At the r²SCAN+rVV10 level, one NH3 molecule in regular-density glassy SiO$_2$ (structure created by bond switching) (at one cell's lowest site, centred 2.28 Å from the nearest atom of the undisturbed glass, closest contact N to Si 2.01 Å) (remark: not checked against measurements; the glass is a bond-switching model) shows a solution energy (from the free gas, negative if bound) of -0.65 eV and a zero-point correction to the solution energy of 0.16 eV.
At the r²SCAN level, Rh_i in amorphous Ta$_{36}$Si$_{14}$N$_{50}$ (relaxed from the largest voids, mean over sites) (remark: this method missed its lab check; a learned potential made the glass; the glass settled further at some sites; single hops understate the barrier to diffusion) shows a barrier of the easiest single hop of 1.38 eV and a solution energy at the easiest hop's saddle (against bulk Rh) of 1.21 eV.
According to r²SCAN + T-matrix and Boltzmann transport, a F interstitial in gallium arsenide (GaAs) (charge -1, no free-carrier scattering, 1e20 defects/cm³) (remark: this method missed its lab check on dopants that give free carriers; the defect's scattering is probably a little low) has a mean phonon-defect scattering rate (0.5 THz) of 0.066 ns⁻¹, a mean phonon-defect scattering rate (1 THz) of 60 ns⁻¹, a mean phonon-defect scattering rate (1.5 THz) of 11 ns⁻¹, a mean phonon-defect scattering rate (2 THz) of 38 ns⁻¹, a mean phonon-defect scattering rate (3 THz) of 40 ns⁻¹ and a mean phonon-defect scattering rate (4 THz) of 11 ns⁻¹.
According to harmonic transition-state theory on optB88-vdW//rev-vdW-DF2, the reaction Ti(C6H6)2* → Ti(cyclo[CCHCHCHCHCH])(C6H6)* + H* on Si-terminated TiSi(210) (axes b < c < a) (remark: the same calculation in rev-vdW-DF2 missed its lab check on barriers) has a log10 of the forward rate constant in s⁻¹ (200 °C) of 8.6, a log10 of the forward rate constant in s⁻¹ (300 °C) of 9.1, a log10 of the forward rate constant in s⁻¹ (400 °C) of 9.4, a log10 of the backward rate constant in s⁻¹ (300 °C, per site at unit coverages) of 5.8 and a log10 of the reaction probability per collision from the gas (300 °C) of 0.0.
At the r²SCAN level, Ti at the coincidence-site interface formed by Ru(0001) and wurtzite-type AlN(000$\bar{1}$) with N termination (one solute atom per 0.76 nm², matched at 4:3 surface cells, rotated by 30°, AlN strained by 0.5% and 0.5%) (remark: not checked against measurements; an idealized interface, with no sites tried inside the AlN) shows a segregation energy from a substitutional site in bulk Ru (negative if bound) (most stable site) of -1.77 eV.
According to LAK on r²SCAN geometries, an O atom (neighbours In at 2.11 Å (which has 5 O), Ga at 2.14 Å (5 O), In at 2.20 Å (6 O), In at 2.36 Å (4 O); 3.3 Å from the defect) at an O vacancy holding one H (charge 0; as H on metal; the missing O was bonded to 1 In and 2 Ga; nearest metals In at 1.8 Å, Ga at 1.9 Å, Ga at 2.4 Å, Zn at 2.8 Å and In at 3.0 Å) in amorphous In-Ga-Zn oxide (In:Ga:Zn = 2:3:1) (remark: a learned potential made the glass; this form is never the stable one in HSE06) has a net s spin on the atom (in its PAW sphere) of 0.008 electrons and a net p spin on the atom (in its PAW sphere) of 0.067 electrons.
According to RPBE ΔSCF on r²SCAN+rVV10 geometries, a C atom (bonded to H and 2 N; C-N 1.34 Å) of intact adsorbed 1,2,4-triazole on O(2×1)/Mo(110) with threefold-hollow adsorption at θ_O = 0.5 (coverage 0.89 per nm²) (remark: its lab check passed, but had no case like this) has a core-level C 1s binding energy (from the Fermi level, calibrated to one measured line) of 285.69 eV.
At the r²SCAN+rVV10 level, MoCl5 adsorbed on chlorinated monoclinic HfO$_2$($\bar{1}$11) slab with a terminal Cl density of 2.3 nm⁻² and a bridging Cl density of 6.9 nm⁻² (1.31 nm² cell) (remark: not checked against measurements; includes the strain of a crowded layer) shows a molecular adsorption energy (negative if bound) of -0.58 eV.
According to ωB97M-V/SMD//B3LYP-D4, Si-Si oxidation in the SiH$_2$(OH)-Si(SiH$_3$)$_3$ silicon cluster model by H$_2$O$_2$(aq) (3 further explicit waters, etchant at 1 mol/L, multistep oxidation) (remark: this method missed its lab check; a structure keeps a stray imaginary mode) has an electronic energy of the first intermediate relative to the separated reactants (adduct) of 7.5 kJ/mol.
According to r²SCAN+rVV10, Si0.5Ge0.5(100)-(2×1), with one H on each dimer atom, after adsorbing 1.6 HCl per nm² (1.23 nm² cell) (remark: a rebuilt layer, which a real surface needn't reach; one random arrangement of the alloy) has a mean Bader charge (added Cl bonded to 1 Si) of -0.78 e and a mean Cl-Si bond length (added Cl bonded to 1 Si) of 2.079 Å.
According to optB88-vdW//PBE0-D3(BJ), the gas-phase reaction Si2Cl6 → 2 SiCl3 (remark: not checked against measurements) has a reaction enthalpy at 298 K of 287.1 kJ/mol.
At the r²SCAN+rVV10 level, a surface O atom (bonded to Ti, and to Ti of the adsorbate; 0.2 Å below the adsorbate-free surface's top heavy atom) beside the adsorbed product of the step O-H* + Ti(OiPr)4 → O-Ti(OiPr)3* + iPrOH on (001)-oriented anatase TiO$_2$ after surface hydroxylation (4.7 × 10¹⁴ terminal OH groups/cm²) (coverage 0.78 per nm²) (remark: the real surface's full reconstruction is left out; the product may have lower forms) shows a bond length O-Ti of 1.73 Å and a bond length O-Ti (to the adsorbate) of 1.92 Å.
According to HISS, an O vacancy with 2 N in place of 2 O beside it near the interface of amorphous Al$_2$O$_3$ on amorphous InGaZnO$_4$ (2.0 Å into the amorphous Al2O3 from interface 1) (remark: one site in one model; a lower structure may be missing; includes a wider rearrangement of the stack; not checked against measurements) has a passivation reaction energy (negative if exothermic) exchanging atoms with N2 molecules and O2 molecules (Fermi level at mid-gap of amorphous InGaZnO4) of 7.97 eV.
At the r²SCAN + dilute-defect thermodynamics with r²SCAN vibrations level, antisite Al on the Pd sublattice in Al1 Pd1 (space group #198) (remark: not checked against measurements) shows a log10 of the equilibrium concentration per lattice site at 400 °C (stoichiometric crystal) of -10.9, a log10 of the equilibrium concentration per lattice site at 400 °C (0.2 at.% excess Al) of -2.7 and a log10 of the equilibrium concentration per lattice site at 400 °C (0.2 at.% excess Pd) of -19.1.
According to r²SCAN, an O atom (bonded to 2 In, 1 Ga and 1 Zn; 3.85 Å from the defect) at interstitial H (charge -1; as a hydroxyl; nearest metals Zn at 2.6 Å, Ga at 2.6 Å, In at 2.8 Å, Ga at 2.9 Å and Zn at 3.3 Å) in amorphous In-Ga-Zn oxide (In:Ga:Zn = 3:2:1) (remark: not checked against measurements; a learned potential made the glass; metals trap two of the electrons, and in HSE06 such forms are almost never as stable as charge +1; includes a lasting rearrangement of the glass; without the cell's charged background, about 0.2 eV higher per unit of positive charge; with the core hole its sign may differ) has an initial-state O 1s binding-energy shift (relative to its element's mean in the defect-free film) of -0.13 eV and an initial-state O 1s binding-energy shift (relative to the same atom without the defect) of 0.15 eV.
According to one-shot HSE06 on r²SCAN+rVV10 orbitals and geometries, a slab model of the tetragonal ZrO$_2$ (110) surface (P42/nmc, free-standing, 4 cation layers) (indexed on a 3.6 × 3.6 × 5.2 Å cell, in-plane lattice relaxed, with areas as cut, bare, held to its symmetry) (remark: not checked against measurements; keeps its phase only while its symmetry is held; the k-mesh can miss a band edge) has an electron affinity (from the bulk band edge, mean of both faces) of 3.19 eV.
According to HSE06 on r²SCAN geometries, a Zn atom (bonded to 4 O; 3.02 Å from the defect) at interstitial H (charge +1; as a hydroxyl; nearest metals In at 2.8 Å, Zn at 2.9 Å, In at 3.0 Å, Zn at 3.0 Å and In at 3.1 Å) in amorphous InGaZnO4 of low density (5.24 g/cm³) (remark: such values missed their lab check; a learned potential made the glass; includes a lasting rearrangement of the glass) has a quadrupole coupling C_Q of ⁶⁷Zn of 31.0 MHz.
According to r²SCAN, an O atom (bonded to 4 In; 3.86 Å from the defect) at an O vacancy (charge +2; the missing O was bonded to 3 In; nearest metals In at 2.2 Å, In at 2.2 Å, In at 2.7 Å, In at 3.4 Å and In at 3.6 Å) in In-Ga-Zn oxide (amorphous, 3:1:1 metal atomic ratio) (remark: not checked against measurements; a learned potential made the glass; includes a lasting rearrangement of the glass; without the cell's charged background, about 0.2 eV higher per unit of positive charge; with the core hole its sign may differ) has an initial-state O 1s binding-energy shift (relative to its element's mean in the defect-free film) of 0.21 eV and an initial-state O 1s binding-energy shift (relative to the same atom without the defect) of 0.18 eV.
According to r²SCAN+rVV10, one CO molecule in amorphous Si4O5N2 (at one cell's bottleneck, in a ring of 8 Si, 3 N and 5 O atoms, centred 1.92 Å from the nearest atom of the undisturbed glass, closest contact C to O 2.34 Å) (remark: a learned potential made the glass; for the intact gas, which may also react with the glass) has a length of the hop over the barrier of 3.2 Å, a largest net move of an atom of the glass in the hop over the barrier of 0.8 Å, a barrier of that single hop from its shallower side (at coarser settings) of 0.12 eV and a barrier of that single hop from its deeper side (at coarser settings) of 1.01 eV.
According to r²SCAN ΔSCF on r²SCAN+rVV10 geometries, a surface Al atom (bonded to 6 Ru and 3 Al, and to Ru of the adsorbate; 0.1 Å above the adsorbate-free surface's top heavy atom) beside intact adsorbed Ru(EtCp)2 on bare RuAl (110) substrate (coverage 1.00 per nm²) (remark: its lab check passed, but had no case like this; partly dissociated, with a bond stretched by over 18%; at best metastable, as a reacted form is lower) has a core-level Al 2p3/2 binding-energy shift (relative to the substrate's own line) of 0.26 eV, an initial-state part of the Al 2p3/2 shift (relative to the substrate's own line) of 0.41 eV and a final-state (screening) part of the Al 2p3/2 shift (relative to the substrate's own line) of -0.15 eV.
According to RPBE, the Σ5 (430)/(100)[001] asymmetric tilt grain boundary in CsCl-type NiAl (remark: not checked against measurements) has a grain boundary energy of 1.107 J/m².
According to ωB97M-V/SMD//B3LYP-D4, the aqueous cleavage of the B-O bond of B(OH)2-OSi(OH)3 (a cluster model of borosilicate glass) by acid hydrolysis with H3O⁺ (no further explicit waters, etchant at 1 mol/L, associative path) (remark: this method missed its lab check; with so few waters the separated reactants lie too high, so the etchant seems too reactive) has a Gibbs energy barrier at 25 °C (largest rise from the reactants or any minimum reached first) of 76.5 kJ/mol, a log10 of the Eyring rate per bond in s⁻¹ (25 °C, 1 mol/L of etchant) of -0.6 and a log10 of the second-order Eyring rate constant per bond in L mol⁻¹ s⁻¹ (25 °C, dilute limit) of 0.9.
According to PBEsol on HSE06 geometries, a vacancy of Mg next to interstitial H in MgO (space group Fm-3m) (charge +1, spin 1, about Cs symmetry, nucleus: O with 5 Mg at 2.05 to 2.09 Å, 3.03 Å from the atom with the most spin, mean of 2 alike) (remark: HSE06, which gave the structure, may spread the hole too far) has an isotropic ¹⁷O hyperfine coupling a of -2.89 MHz, an axial ¹⁷O hyperfine coupling b (A∥ = a + 2b) of -7.86 MHz, a quadrupole coupling eQVzz/h of ¹⁷O of -1.39 MHz and a net spin on the atom (in its Voronoi cell) of 0.133 electrons.
According to optB88-vdW//r²SCAN+rVV10, the reaction Ru(EtCp)2 → C14H17Ru* + H* (by C-H scission; Ru(EtCp)2 = bis(ethylcyclopentadienyl)ruthenium) at a full inhibitor layer of benzotriazole (bound by benzotriazole → C6H5N3*; 1.9 per nm²) on Ru(0001) (clean surface) (1.57 nm² cell) (remark: not checked against measurements) has a transition-state energy (relative to the separated reactants) of -0.46 eV, an activation barrier (from the adsorbed state) of 0.76 eV, a shift of the transition-state energy by the inhibitor (inhibited less uninhibited surface, each at its best site) of 1.21 eV and a reaction energy (from the separated reactants to the adsorbed products) of -0.90 eV.
According to r²SCAN+rVV10, a neutral Ga atom on Al's site in clean AlN(11-20) (1.07 nm² cell) has a mean length of the Ga atom's bonds to the host (in the top atomic layer) of 1.87 Å, a mean length of the Ga atom's bonds to the host (in the second atomic layer) of 1.94 Å, a mean length of the Ga atom's bonds to the host (in the third atomic layer) of 1.95 Å, a mean length of the Ga atom's bonds to the host (in the fourth atomic layer) of 1.94 Å and a mean length of the Ga atom's bonds to the host (in the fifth atomic layer) of 1.94 Å.
According to B3LYP-D4/C-PCM with 12 explicit outer waters, aqueous [Fe(C2H5O7P2)(OH)(H2O)3]⁻ (octahedral, sextet, ligand bound by 2 phosphoryl O, protonated at alcohol O and phosphoryl O; ligand, in any protonation state: 1-hydroxyethane-1,1-diphosphonate) has a mean bond length from Fe to the ligand's phosphoryl O of 1.970 Å, a mean bond length from Fe to hydroxide of 1.905 Å, a mean bond length from Fe to water of 2.162 Å, a number of hydrogen bonds donated to the outer waters of 5 and a number of hydrogen bonds accepted from the outer waters of 11.
According to LAK + Boltzmann transport with a constant relaxation time, Ge1 Hf1 Ru1 (space group #189) (r2SCAN structure) (remark: the same calculation in r2SCAN missed its lab check on Hall coefficients for a constant mean free path; a component's sign depends on the scattering that is assumed; so anisotropic that a polycrystal's value can lie far from the mean) has an ordinary weak-field Hall coefficient at 295 K (negative if electron-like) (field along a) of 0.336 ×10⁻¹⁰ m³/C, an ordinary weak-field Hall coefficient at 295 K (negative if electron-like) (field along c) of -13.8 ×10⁻¹⁰ m³/C and an ordinary weak-field Hall coefficient at 295 K (negative if electron-like) (averaged over directions) of -4.37 ×10⁻¹⁰ m³/C.
According to r²SCAN, an In atom (bonded to 6 O; 3.07 Å from the defect) at interstitial H (charge -1; as H on metal; nearest metals Zn at 1.6 Å, Zn at 1.7 Å, In at 2.9 Å, In at 3.1 Å and Zn at 3.3 Å) in In-Ga-Zn oxide (amorphous, 2:1:3 metal atomic ratio) (remark: such values missed their lab check, which had only other elements; a learned potential made the glass; usually not the lowest form at this charge) has a quadrupole coupling C_Q of ¹¹⁵In of -85 MHz and a field-gradient asymmetry η of 0.61.
According to scalar-relativistic r²SCAN, the boron–tellurium neutral-atom pair in isolation (lowest electronic state found, positive if the Te end is positive) has a dipole moment (1 Å apart) of 1.29 D, a dipole moment (1.1 Å apart) of 1.49 D, a dipole moment (1.2 Å apart) of 1.39 D, a dipole moment (1.3 Å apart) of 1.25 D, a dipole moment (1.4 Å apart) of 1.11 D and a dipole moment (1.5 Å apart) of 0.96 D.
According to LAK ΔSCF on r²SCAN geometries, an In atom (with a share of the trapped electrons; neighbours O at 2.11, 2.17, 2.20 and 2.21 Å; nearest metal In at 2.86 Å; 3.76 Å from the defect) at an O vacancy holding one H (charge -1; as H on metal; the missing O was bonded to 1 In and 2 Ga; nearest metals Ga at 1.9 Å, In at 2.0 Å, Ga at 2.7 Å, Zn at 3.1 Å and Zn at 3.3 Å) in amorphous In-Ga-Zn oxide (In:Ga:Zn = 2:1:1) (remark: not checked against measurements; a learned potential made the glass; it may ionize in a larger cell; metals trap two of the electrons, and in HSE06 such forms are almost never as stable as charge +1; without the cell's charged background, about 0.2 eV higher per unit of positive charge) has a core-level In 3d binding-energy shift (relative to its element's mean in the defect-free film) of -0.63 eV.
According to harmonic transition-state theory on RPBE//rev-vdW-DF2, the carbon-depositing step CCCCC* → CCCC* + C* on mixed aluminum/scandium-terminated Al$_3$Sc(111) has a log10 of the forward rate constant in s⁻¹ (200 °C) of -3.9, a log10 of the forward rate constant in s⁻¹ (300 °C) of -0.9 and a log10 of the forward rate constant in s⁻¹ (400 °C) of 1.2.
In experiments on Ta2N (P-31m), the formation enthalpy is -270.7 kJ/mol (298.15 K, combustion bomb calorimetry). At the r²SCAN level, ditantalum nitride (Ta$_2$N) (space group #162) shows an energy of formation of -1.03 eV/atom.